Simulation summary

## Li4Co3IrTe8 (space group R-3m, rhombohedral)
r²SCAN+rVV10 results
calculated energy gap: 0.00 eV

## SnHfMoS6 (space group P3m1, trigonal)
HSE results
calculated energy gap: 0.00 eV

## Sc2Pt9Ga (space group P4/mmm, tetragonal)
HSE results
calculated energy gap: 0.00 eV

## MgCu2SiS4 (space group Pmn21, orthorhombic), biaxially strained by -0.75% in the (100) plane
HSE results
calculated energy gap: 3.12 eV
measured: unstrained MgCu2SiS4 (Pmn21): band gap 3.2 eV (powder, UV/Vis/NIR diffuse reflectance)

## C8H16N2O8S2 (space group P-1, triclinic), at 2 gigapascals
LDA results
calculated energy gap: 2.84 eV

## Sr2CuO2I (space group R-3m, rhombohedral)
evGW@r²SCAN results
calculated energy gap: 4.92 eV

## Ga5AlAs2Sb4 (space group C2, monoclinic)
LDA results
remark: doubtful: the gap is so narrow that the bands may be crossed or inverted
calculated energy gap: 0.09 eV

## CoNiAg2Al6 (space group Amm2, orthorhombic)
HSE results
calculated energy gap: 0.00 eV

## Zr2NbRh2 (space group Immm, orthorhombic), at the lattice parameters of Zr2NbCo2
BEEF-vdW results
calculated energy gap: 0.00 eV

## monoclinic zirconia (space group P21/c, monoclinic)
r²SCAN results
calculated energy gap: 4.13 eV
measured: band gap 5.5 eV

## AuIn2 (space group Fm-3m), +0.75% uniaxial strain along [111]
r²SCAN+SOC results
calculated energy gap: 0.00 eV
measured: unstrained AuIn2 (Fm-3m): band gap 0 eV (a metal, no gap)

## BaYMn4P4 (space group P4/mmm), at 1.5 GPa
HSE results
calculated energy gap: 0.00 eV